| Crystal | Symmetry | System | Theory | Result | experimental value |
|---|---|---|---|---|---|
| TlNdSe2 | R-3m, no. 166 | electron transport | HSE06 | maximum PF/τ at 300 K 22 ×10¹⁰ W/(m K² s); maximum PF/τ at 600 K 52 ×10¹⁰ W/(m K² s); maximum PF/τ at 900 K 80 ×10¹⁰ W/(m K² s) | - |
| SrAgO2 | C2/m, no. 12 | at T = 300 K | r2SCAN | cutoff frequency for 50% of the phonon heat transport 57 cm^-1; cutoff frequency for 90% of the phonon heat transport 167 cm^-1 | - |
| InBF4 | Pnma, no. 62 | electron transport | r2SCAN+SOC | Seebeck coefficient (1e+18 cm⁻³ doping, 300 K) -525 μV K⁻¹; Seebeck coefficient (1e+19 cm⁻³ doping, 300 K) -329 μV K⁻¹; Seebeck coefficient (1e+20 cm⁻³ doping, 300 K) -148 μV K⁻¹; Seebeck coefficient (1e+21 cm⁻³ doping, 300 K) -47 μV K⁻¹ | - |
| CaTi2SnO6 | Amm2, no. 38 | positive charge carriers (holes) | HSE06+SOC | Seebeck coefficient (1e+18 cm⁻³ doping, 300 K) 570 μV K⁻¹; Seebeck coefficient (1e+19 cm⁻³ doping, 300 K) 372 μV K⁻¹; Seebeck coefficient (1e+20 cm⁻³ doping, 300 K) 181 μV K⁻¹; Seebeck coefficient (1e+21 cm⁻³ doping, 300 K) 47 μV K⁻¹ | - |
| WC-type VN | - | - | r2SCAN | ħω_p,a 1.7 eV; plasma frequency ω_p along c 1.5 eV | VN (Fm-3m): plasma energy 6.4 eV (film, 300 nm, spectroscopic ellipsometry), plasma energy 8.04 eV (film, 295 K, Drude-Lorentz fit to published optical spectra) |
| CaCu4Al8 | I4/mmm, no. 139 | - | r2SCAN | plasma frequency 4.6 eV; v_F,rms 0.77 ×10⁶ m/s; density of states at the Fermi level for both spins 0.20 per eV per atom; electron–phonon coupling constant λ 0.19; transport electron-phonon coupling constant 0.20; phonon energy ħω where cumulative λ_tr(ω) reaches λ_tr/2 24 meV | - |
| Mg2ScCr3S8 | R-3m, no. 166 | at T = 300 K | r2SCAN | cutoff frequency for 50% of the phonon heat transport 57 cm^-1; cutoff frequency for 90% of the phonon heat transport 151 cm^-1 | - |
| BaGa2As2 | P2_1/c, no. 14 | at T = 600 K | r2SCAN+rVV10 | frequency at 50% cumulative lattice thermal conductivity for 100 nm grains 39 cm^-1; frequency at 90% cumulative lattice thermal conductivity for 100 nm grains 88 cm^-1 | - |